Simulation summary

praseodymium oxytelluride (P-3m1, no. 164) was studied in r²SCAN (remark: doubtful: the cell isn't fully relaxed), where its magnetic moment per atom equals 0.80 μB per atom.

Within r²SCAN, Co3FeSi2 (Cm, no. 8) (Cm configuration, 53% heteroatomic pairs) is found to have a D(E) averaged from about 0.4 eV below to about 0.4 eV above E_F of 0.575 states/eV per atom, a spin polarization near E_F of -31.86 % and a maximum local spin moment of 1.953 μ_B.

Within GGA-PBEsol, Sr2PtAl (R3m) (+2.4% biaxial strain in the (0001) plane) is found to have a D(E) averaged from about 0.2 eV below to about 0.2 eV above E_F of 0.823 states/eV per atom, a mean Fermi speed of 4.156 10⁵ m/s and a mean in-plane stress (negative in compression) of 1.603 GPa.

Within HSE, chalcopyrite zinc tin diarsenide is found to have a V/N of 25.5 Å^3/atom. Experiment gives it a volume of 25.04 Å³/atom (diffraction).

Within HSE, B2Al2NP3 (P3m1) (+1% uniaxial strain along [11-20], other dimensions held) is found to have a theoretical E_gap of 0.46 eV.

Within MS2, LaRhZn (P-62m) is found to have a D(E) averaged from about 0.2 eV below to about 0.2 eV above E_F of 0.500 states/eV per atom.

Within r²SCAN, NiBaS3 (P63/mmc, no. 194) is found to have a V/N of 21.7 Å^3/atom.

CuYTe2 (P-3m1, no. 164) was studied in HSE, where its theoretical smallest direct gap equals 1.248 eV.

Within vdW-DF, AuSr2O2I (R-3m, no. 166) (remark: doubtful) is found to have a m_h* (harmonic average over directions) of 6.707 m_0.

MoLi3O3H3 (R3, no. 146) was studied in GGA-PBEsol (remark: doubtful), where its m_h* (harmonic average over directions) equals 3.083 m_0.

In4Pd6SnPb (C2/m) (-0.5% biaxial strain in the (100) plane) was studied in GGA-PBEsol, where its V/N equals 17.7 Å^3/atom.

Y3TiN (Pm-3m) was studied in GGA-PBEsol, where its V/N equals 21.5 Å^3/atom.

Within HSE, Ni2AuZn (P4/mmm) (at 2.5 GPa) (remark: doubtful: the cell isn't fully relaxed) is found to have a V/N of 13.4 Å^3/atom.

PbInScI6 (P312, no. 149) was studied in WC, where its formation energy per atom equals -1.24 eV atom⁻¹.

selenious anhydride (P1, no. 1) was studied in PBEsol+D3(BJ) (remark: doubtful: it includes the strain energy of another functional's geometry), where its formation energy per atom equals -0.70 eV atom⁻¹. Experiment gives SeO2 (P42/mbc) a formation enthalpy of -56.4 kcal/mol (298 K).

Mo3SnS2Se6 (P-6m2, no. 187) was studied in HSE06+D3(BJ) (remark: doubtful: it includes the strain energy of another functional's geometry), where its formation energy per atom equals -0.55 eV atom⁻¹.

Within HSE, Ag4Si2TeSe5 (Cm) is found to have a V/N of 26.0 Å^3/atom.

Within GGA-PBEsol, ZrCr2AlC2 (P63/mmc) is found to have a polycrystalline shear wave velocity of 4.369 km s⁻¹ and a Debye temperature from elastic constants of 633.1 K.

PtBaAs2 (Cmcm, no. 63) was studied in GGA-PBEsol, where its cell parameter a equals 4.642 Å, its b lattice parameter equals 17.04 Å, its unit-cell edge length c equals 4.610 Å, its calculated density equals 8.785 g/cc and its average nearest-neighbour interatomic distance equals 2.740 Å. In the lab, it shows a = 4.66, b = 17.119, c = 4.608 Å (X-ray diffraction, on the paper's own axes).

Within SCAN, Ga2In (I4/mmm, no. 139) (remark: doubtful: it includes the strain energy of another functional's geometry) is found to have a formation energy per atom of 0.12 eV atom⁻¹.

Within PET-MAD-S 1.6 (machine-learned potential), YGa3 (Pm-3m) (-3% biaxial strain in the (001) plane) is found to have a softest optical mode frequency at q = 0 (negative if unstable) of 20.88 cm^-1.

B7N4P3 (I-4m2) was studied in PET-MAD-S 1.6 (machine-learned potential), where its softest optical mode frequency at q = 0 (negative if unstable) equals 195.0 cm^-1.

Within DFT-LDA, SnTiHfS6 (R-3, no. 148) (R-3 configuration, 0% heteroatomic pairs) (remark: doubtful: it includes the strain energy of another functional's geometry) is found to have a formation energy per atom of -1.23 eV atom⁻¹.

Al3GaNAs3 (P3m1, no. 156) was studied in GGA-PBEsol, where its V/N equals 19.4 Å^3/atom.

Within PET-OMat-S (machine-learned potential), ordered Ge0.5Si3.5C (Cm, no. 8) (remark: without LO-TO splitting) is found to have a highest phonon wavenumber at q = 0 (without LO–TO splitting) of 702 cm^-1.

Within r²SCAN, TiSi4C5 (R3m, no. 160) is found to have a theoretical smallest direct gap of 1.461 eV.

LaRuAuGa2 (P4/nmm) was studied in r²SCAN, where its calculated density equals 9.553 g/cc, its average nearest-neighbour interatomic distance equals 2.673 Å, its cell parameter a equals 4.534 Å, its unit-cell edge length c equals 9.748 Å and its mean distance between the ruthenium site and the 5 closest atoms equals 2.459 Å.

Within r²SCAN, In4Ca4AsP3 (Pm, no. 6) is found to have an average distance from the Ca site to its first coordination shell of 3.260 Å.

Within PET-OMAD-S+D3(BJ) (machine-learned potential), InLaS3 (Cmc21, no. 36) is found to have a formation energy per atom of -1.32 eV atom⁻¹.

Mg3Nb6O11 (P-3m1) (-1.5% biaxial strain in the (0001) plane) was studied in GGA-PBEsol, where its V/N equals 11.5 Å^3/atom. In the lab, unstrained Mg3Nb6O11 (P-3m1) shows a volume of 11.80 Å³/atom (diffraction).

Within vdW-DF-cx, YCoGa5 (P4/mmm) is found to have a D(E) averaged from about 0.2 eV below to about 0.2 eV above E_F of 0.274 states/eV per atom.

Within r²SCAN, Cu5AgP (P4/mmm, no. 123) (under biaxial strain of +1.2% in the (100) plane) is found to have a theoretical E_gap of 0.00 eV.